DFT results

1. La$_4$TiV$_4$O$_{15}$ (C2/c): r²SCAN volume 12.1 Å³ per atom
2. PdBe$_2$ (Pnma): r²SCAN volume 10.2 Å³ per atom
3. ordered ZnSb$_{0.5}$As$_{0.5}$ (Pca2$_1$): r²SCAN volume 21.8 Å³ per atom
4. Bi$_2$TiO$_5$ (Pnma): r²SCAN volume 15.2 Å³ per atom
5. Li$_2$ZnSeS (R3m): r²SCAN volume 19.0 Å³ per atom
6. K$_3$VO$_4$ (P2$_1$3): r2SCAN+U volume 17.7 Å³ per atom; vs experiment: K3VO4 (I-42m): volume 17.82 Å³/atom (diffraction)
7. K$_5$Re(CN)$_6$ (C2/m): r2SCAN+rVV10 volume 17.5 Å³ per atom
8. LaNb$_2$O$_6$ (Pnma): r²SCAN volume 13.2 Å³ per atom
9. Cu$_2$NiV$_2$O$_8$ (P2$_1$/c): r²SCAN volume 10.8 Å³ per atom
10. AlSbAs$_2$ (Pnma): r2SCAN+rVV10 volume 25.0 Å³ per atom
11. InAl4N5 (Cmc21): HSE volume 11.3 Å³ per atom
12. Lu$_4$SiAsSe$_2$ (P2/m): r²SCAN volume 22.9 Å³ per atom
13. Cu2DyP2 (P-3m1): r²SCAN volume 16.7 Å³ per atom
14. Ni$_2$HgIn (Fm$\bar{3}$m): GGA-PBEsol volume 14.8 Å³ per atom
15. Re$_2$OsB$_6$ (P6$_3$/mmc): r²SCAN volume 9.0 Å³ per atom
16. Y$_3$AlTe$_4$Se$_2$ (Cmc2$_1$): r2SCAN+rVV10 volume 30.1 Å³ per atom
17. RhSCl (P$\bar{3}$m1): vdW-DF-cx volume 18.4 Å³ per atom
18. GaV$_4$N$_3$ (P$\bar{6}$m2): DFT-LDA volume 9.5 Å³ per atom
19. ordered Hg$_{0.75}$Cd$_{0.25}$Au$_2$O$_4$ (P$\bar{4}$): r2SCAN+rVV10 volume 12.9 Å³ per atom
20. brownmillerite-type Sr$_2$In$_2$O$_5$: r²SCAN volume 15.6 Å³ per atom; vs experiment: volume 15.46 Å³/atom (diffraction)
21. 3R-YCuO$_2$: r2SCAN+rVV10 volume 15.2 Å³ per atom
22. Fe$_3$AlSn$_2$ (P6/mmm): r²SCAN volume 17.1 Å³ per atom
23. La$_3$RhAu$_5$In$_3$ (P3m1): r²SCAN volume 23.5 Å³ per atom
24. NiAs-type PtSb (P6$_3$/mmc): r²SCAN volume 20.9 Å³ per atom; vs experiment: volume 20.10 Å³/atom (diffraction)